LaOs2Zn2C in P4/mmm was studied in OFR2, where its volume equals 15.8 Å³ per atom. Within MACE-MPA-0+D3(BJ) (machine-learned potential), Ga<sub>3</sub>In<sub>5</sub>Se<sub>7</sub>S in P3m1 (+1.6% equibiaxial strain in (0001)) is found to have a volume of 28.5 Å³ per atom. neptunium diboride (NpB<sub>2</sub>) in P6/mmm was studied in r2SCAN meta-GGA, where its volume equals 11.5 Å³ per atom. In the lab, it shows a volume of 11.49 Å³/atom (diffraction). Within DFT (PBEsol), LaZn2GeC in Cmcm (-0.8% biaxial strain in the (001) plane) is found to have a volume of 16.9 Å³ per atom. Within DFT (PBEsol), Li<sub>2</sub>HCl in R-3m (+3% equibiaxial strain in (0001)) is found to have a volume of 13.4 Å³ per atom. Zn2SbTi3O8 in R-3m was studied in HSE06 hybrid DFT, where its volume equals 11.5 Å³ per atom. Pt<sub>2</sub>Cu<sub>2</sub>Ga intermetallic in R-3m was studied in r2SCAN+rVV10, where its volume equals 13.7 Å³ per atom. Pt<sub>2</sub>V<sub>2</sub>S<sub>6</sub>TeSe in P1 (collinear AFM, moments changing sign from one (001) plane to the next) was studied in rVV10, where its volume equals 20.3 Å³ per atom. aluminum palladium telluride (AlPd<sub>6</sub>Te) in P4/mmm was studied in r2SCAN+SOC, where its volume equals 15.6 Å³ per atom. C14H4S12 in P-1 was studied in rVV10, where its volume equals 15.2 Å³ per atom. In the lab, it shows a volume of 15.67 Å³/atom (292 K, diffraction). Within PET-MAD-S 1.6 (machine-learned potential), Ge<sub>3</sub>Pb<sub>4</sub>C<sub>3</sub> in R3m is found to have a volume of 21.9 Å³ per atom. La<sub>5</sub>As<sub>4</sub>Sb in I4/mmm (+1.5% equibiaxial strain in (001)) was studied in r2SCAN meta-GGA, where its volume equals 31.7 Å³ per atom. PdAl<sub>2</sub> intermetallic in Fm-3m (under 16 GPa pressure) was studied in DFT-LDA, where its volume equals 15.1 Å³ per atom. Within DFT (PBEsol), lead cadmium selenide (PbCd<sub>4</sub>Se<sub>5</sub>) in Imm2 is found to have a volume of 30.1 Å³ per atom. Within r2SCAN+D3(BJ), C₁₂H₈AgN₅O₃ in C2, monoclinic (under 6 GPa) is found to have a volume of 8.7 Å³ per atom. Measurements on C12H8AgN5O3 (C2) at ambient pressure find a volume of 11.46 Å³/atom (293 K, diffraction). Within AM05, zirconium manganese germanide (ZrMnGe) in P-62m (parallel spins) is found to have a volume of 16.0 Å³ per atom. NiCu<sub>5</sub> intermetallic in Cmmm (under 2.5 GPa pressure) was studied in HISS, where its volume equals 11.4 Å³ per atom. K2SnSeTe in P21/m (+1.5% uniaxial strain along [010]) was studied in DFT (PBEsol), where its volume equals 38.3 Å³ per atom. CdBa<sub>2</sub>SeO<sub>6</sub> in Fm-3m was studied in HSE06 hybrid DFT, where its volume equals 13.6 Å³ per atom. Within MACE-MPA-0 (machine-learned potential), Pt<sub>6</sub>Mn<sub>5</sub>Al intermetallic in C2/m (remark: not the ground state) is found to have a volume of 15.1 Å³ per atom. Sb<sub>3</sub>Ga<sub>2</sub>N<sub>5</sub> in I-4m2 was studied in optPBE-vdW, where its volume equals 15.8 Å³ per atom. Within DFT (PBEsol), PtIrNi<sub>2</sub>Al<sub>4</sub> intermetallic in Amm2 is found to have a volume of 12.8 Å³ per atom. AlSbSSe3 in P1 was studied in r2SCAN meta-GGA, where its volume equals 29.4 Å³ per atom. Within GFN1-xTB (tight binding), niobium tungsten molybdenum sulfide (NbW<sub>2</sub>MoS<sub>8</sub>) in P3m1 (+1.2% [1-100] uniaxial strain) (remark: doubtful: it relaxed to a cell whose proportions differ from the given one's by over 8%) is found to have a volume of 17.1 Å³ per atom. Within r2SCAN+D3(BJ), carbon dioxide (CO<sub>2</sub>) in P4<sub>2</sub>/mnm (starting from the P41212 structure) (remark: doubtful: two programs disagree under rVV10) is found to have a volume of 14.0 Å³ per atom. In experiments on CO2 (Pa-3), the volume is 14.82 Å³/atom (150 K, diffraction). zirconium titanium gallium oxide (ZrTi<sub>5</sub>Ga<sub>2</sub>O<sub>2</sub>) in Amm2 was studied in DFT (PBEsol), where its volume equals 13.7 Å³ per atom. Within PET-OMat-S (machine-learned potential), Pb3Mg2Se2Te3 in R3m is found to have a volume of 29.6 Å³ per atom. Within HSE03, KErS2 in P63/mmc is found to have a volume of 25.6 Å³ per atom. Experiment gives KErS2 (R-3m) a volume of 25.17 Å³/atom (296 K, diffraction). Mn4Pt2CuAu in C222 was studied in HSE06 hybrid DFT, where its volume equals 15.3 Å³ per atom. Within DFT (PBEsol), Bi<sub>3</sub>SbV<sub>4</sub>O<sub>16</sub> in P2 (-0.8% equibiaxial strain in (100)) is found to have a volume of 12.9 Å³ per atom. Within HSE06 hybrid DFT, Zr3Ga2 in P4/mbm is found to have a volume of 19.9 Å³ per atom. In experiments on it, the volume is 19.94 Å³/atom (diffraction). Within r2SCAN+D3(BJ), tantalum niobium zirconium sulfide (TaNb<sub>2</sub>ZrS<sub>8</sub>) in P-6m2 is found to have a volume of 20.2 Å³ per atom.